Simulation summary

compound	symmetry	case	method	remark	calculated VBM–CBM gap [eV]	measured
Pd₃Se	I4̄	(1 1 0) slab, 14.3 Å film	TM	-	0.00	-
MnGa3	P42/mnm	-	HSE06	doubtful	0.23	-
Ag2CdGeS2Se2	Fmm2	-	HSE06	-	1.20	-
Na₆AsPS₈	Pm	-	HSE06	-	3.49	-
PtMo₂C	P3̄m1	(101̄0) slab, 10.0 Å film	HSE06	-	0.00	-
Y₂PTe	P6₃/mmc	(112̄0) slab, 8.1 Å film	HSE06	-	0.00	-
LuInTeSe	Cm	-	HSE06	-	1.21	-
Zn4SnPbGe2As8	C2	-	PBEsol+D3	-	0.00	-
Ni₃MnTeSe₃	R3m	-	r2SCAN	-	0.00	-
SnGaNiSiO₆	R3	-	HSE12	-	0.00	-
PdRhO₂ delafossite	-	(101̄0) slab, 5.2 Å film	HISS	-	0.00	bulk PdRhO2 (R-3m): band gap 0 eV (metallic, no gap)
palladium tetrafluoride	Fdd2	(1 0 0) slab, 11.5 Å film	r2SCAN	-	0.17	-
AlZrMg	-	thin (101̄0)-oriented layer, about 14 Å thick (on the ordered crystal's own axes), with In for the outermost Al	HSE06	-	0.00	-
Zr2NiIr3	R-3m	-	HSE06	-	0.00	-
CsLiTiF6	P312	-	HSE06	-	7.06	-
CdSiN₂	Pna2₁	(0 1 0) slab, 13.3 Å film	HSE06	-	2.64	-